Task: estimate the r²SCAN result for the SnTi4Sb(11-20) surface [P-6m2] (remark: on (11−20), with the saddle 0.51 eV below the gas).
Answer: H2O dissociation barrier starting from the gas-phase molecule at the r2SCAN level 0.00 eV

Task: estimate the r²SCAN result for the FeSi-type AlPt(100) surface.
Answer: workfunction 4.48 eV

Q: What does r²SCAN+rVV10 give for ReWTi [Cmcm]?
A: The cell volume per atom is 15.2 Å3/atom.

Q: What does r²SCAN give for Ta2MgN4 [Cmcm]?
A: The net magnetic moment μ is 0.00 μB/atom.

Q: What does r²SCAN give for Sc2SiTe [R-3m]?
A: The cell volume per atom is 23.2 Å3/atom.

Experimentally, ZrSe2 (P-3m1) has a smallest direct gap of 1.61 eV and a band gap of 1.2 eV (1T).
Task: estimate the HSE result for 1T-ZrSe2.
Answer: calculated min. direct gap 1.80 eV and calculated band-gap energy (incl. SOC) 0.81 eV

Q: What does r²SCAN give for the Al3Pd2Eu(21-30) surface [P6/mmm]?
A: The surface formation energy is 1.33 J/m^2.

Q: What does r²SCAN+rVV10 give for ordered Hg0.25Zn0.75Se [I-42m]?
A: The bulk modulus K is 64 GPa.